Simulation summary

According to DFT-r2SCAN, Sb substituting for Hg in HgZn4SeTe4 (R3m) (1 in 4) has a lattice constant a of 4.297 Å, a lattice constant c of 54.52 Å, a mean distance from the doped site to its 4 nearest neighbours of 2.985 Å and a change in volume per atom of 1.380 %.

At the DFT-r2SCAN level, a two-dimensional (2D) nanosheet of TiSnS₃Se shows a lattice constant a of 3.585 Å, a lattice constant b of 6.349 Å and a height between the outermost atoms of 3.016 Å.

According to DFT-r2SCAN, a Co-for-Ni substitution (Co_Ni) (next to 3 Al, 7 Ni and 2 Zn) in monoclinic Ni₄ZnAl (#12) (1/24 substitution) has a lattice constant a of 8.398 Å, a lattice constant b of 2.596 Å, a lattice constant c of 6.786 Å, a mean distance from the doped site to its 12 nearest neighbours of 2.522 Å and a change in volume per atom of 0.329 %.

At the DFT-PBEsol level, Ta substituting for Sc (next to 8 Co) in Sc4RuCo3 (P4/mmm) (1 in 16) shows a lattice constant a of 3.108 Å, a lattice constant c of 12.30 Å, a mean distance from the doped site to its 8 nearest neighbours of 2.571 Å and a change in volume per atom of -0.062 %.

According to r²SCAN+D3(BJ), triclinic Be₂H₃BO₅ (#1) has a lattice constant a of 4.412 Å, a lattice constant b of 4.426 Å, a lattice constant c of 5.246 Å, a density of 2.092 g/cm³, a mean distance to the nearest neighbour of 1.243 Å and a mean spacing of the layers of 5.242 Å. When Be2H3BO5 (berborite, 1T, P3) is measured, the density is 2.05 g/cm³ (calculated from X-ray cell).

At the DFT-r2SCAN level, a B-for-Si substitution (B_Si) (site 1 of 2) in pseudowollastonite-type SrSiO₃ (1/6 substitution) shows a lattice constant a of 12.44 Å, a lattice constant b of 7.154 Å, a lattice constant c of 10.68 Å, a mean distance from the doped site to its 4 nearest neighbours of 1.466 Å and a change in volume per atom of -1.576 %.

At the DFT-r2SCAN level, a Pt-for-Si substitution (Pt_Si) in hexagonal Nb₅Si₃ (#193) (8.33% Pt-doped) shows a lattice constant a of 7.573 Å, a lattice constant c of 5.245 Å, a mean distance from the doped site to its 11 nearest neighbours of 2.796 Å and a change in volume per atom of 0.725 %.

According to DFT-r2SCAN, tetragonal Pd₁₂In₃Sn (#123) has a lattice constant a of 4.004 Å and a lattice constant c of 15.96 Å.

At the DFT-PBEsol level, tetragonal AgCuSn (#139) shows a lattice constant a of 4.122 Å, a lattice constant c of 12.59 Å, a density of 9.006 g/cm³, a mean distance to the nearest neighbour of 2.693 Å and a shortest distance between two atoms of 2.655 Å.

According to DFT-r2SCAN, a Zr-for-Pt substitution (Zr_Pt) (site 1 of 3) in tetragonal PtS (#84) (1/16 substitution) has a lattice constant a of 6.491 Å, a lattice constant c of 6.631 Å, a mean distance from the doped site to its 4 nearest neighbours of 2.565 Å and a change in volume per atom of 1.494 %.

At the DFT-r2SCAN level, a Br-for-S substitution (Br_S) in orthorhombic Mg₄STe₃ (#31) (1/4 substitution) shows a lattice constant a of 8.949 Å, a lattice constant b of 7.722 Å, a lattice constant c of 7.261 Å, a mean distance from the doped site to its 4 nearest neighbours of 2.776 Å and a change in volume per atom of 2.385 %.

According to DFT-r2SCAN, a N-for-C substitution (N_C) (site 1 of 3) in rhombohedral Zr₄NbC₅ (#166) (2.86% N-doped) has a lattice constant a of 3.293 Å, a lattice constant c of 40.37 Å, a mean distance from the doped site to its 6 nearest neighbours of 2.344 Å and a change in volume per atom of -0.215 %.

At the DFT-r2SCAN level, tetragonal BaCdSbF (#129) shows a lattice constant a of 4.617 Å. In experiments on it, a = 4.579, c = 9.74 Å (200 K, diffraction).

At the DFT-r2SCAN level, orthorhombic Mn₃FeCo₂Ni₁₀ (#69) shows a lattice constant a of 7.087 Å, a lattice constant b of 10.01 Å and a lattice constant c of 10.02 Å.

According to DFT-r2SCAN, an In-for-Au substitution (In_Au) in tetragonal Be₁₂Au (#139) (1/4 substitution) has a lattice constant a of 7.366 Å, a lattice constant c of 4.272 Å, a mean distance from the doped site to its 20 nearest neighbours of 2.749 Å and a change in volume per atom of 1.456 %.

At the DFT-r2SCAN level, a C-for-N substitution (C_N) in tetragonal CaRuBN (#129) (1/8 substitution) shows a lattice constant a of 3.592 Å, a lattice constant c of 8.075 Å, a mean distance from the doped site to its nearest neighbour of 1.431 Å and a change in volume per atom of 0.799 %.

At the DFT-r2SCAN level, a Zn-for-Sn substitution (Zn_Sn) (site 3 of 3) in orthorhombic MgLa₂Pt₃Sn₄ (#21) (1/12 substitution) shows a lattice constant a of 6.398 Å, a lattice constant b of 6.391 Å, a lattice constant c of 11.25 Å, a mean distance from the doped site to its 5 nearest neighbours of 2.593 Å and a change in volume per atom of -0.944 %.

According to DFT-r2SCAN, Ge4Si (I41/amd) has a lattice constant a of 3.979 Å and a lattice constant c of 28.04 Å.

At the DFT-r2SCAN level, a Ga-for-Ge substitution (Ga_Ge) in rhombohedral Cu₅Ge (#155) (1/4 substitution) shows a lattice constant a of 4.456 Å, a lattice constant c of 12.56 Å, a mean distance from the doped site to its 12 nearest neighbours of 2.566 Å and a change in volume per atom of -0.297 %.

At the DFT-r2SCAN level, Al substituting for As in MgRuAs (Pnma) (1 in 8) shows a lattice constant a of 6.673 Å, a lattice constant b of 4.063 Å, a lattice constant c of 7.157 Å, a mean distance from the doped site to its 9 nearest neighbours of 2.688 Å and a change in volume per atom of 0.399 %.

At the DFT-r2SCAN level, an Au-for-Co substitution (Au_Co) in cubic VIrCoGa (#216) (1/8 substitution) shows a lattice constant a of 5.967 Å, a mean distance from the doped site to its 8 nearest neighbours of 2.665 Å and a change in volume per atom of 1.810 %.

According to DFT-r2SCAN, tetragonal HfZr₅In₄ (#123) has a lattice constant a of 3.151 Å, a lattice constant c of 22.42 Å, a density of 8.163 g/cm³, a mean distance to the nearest neighbour of 3.143 Å and a shortest distance between two atoms of 3.136 Å.

At the DFT-r2SCAN level, hexagonal Sc₆CuTe₂ (#189) shows a lattice constant a of 7.769 Å and a lattice constant c of 3.776 Å.

According to DFT-r2SCAN, a W-for-Y substitution (W_Y) (17-fold site) in tetragonal YSi₃ (#139) (1/8 substitution) has a lattice constant a of 7.149 Å, a lattice constant c of 10.89 Å, a mean distance from the doped site to its 17 nearest neighbours of 3.217 Å and a change in volume per atom of -1.500 %.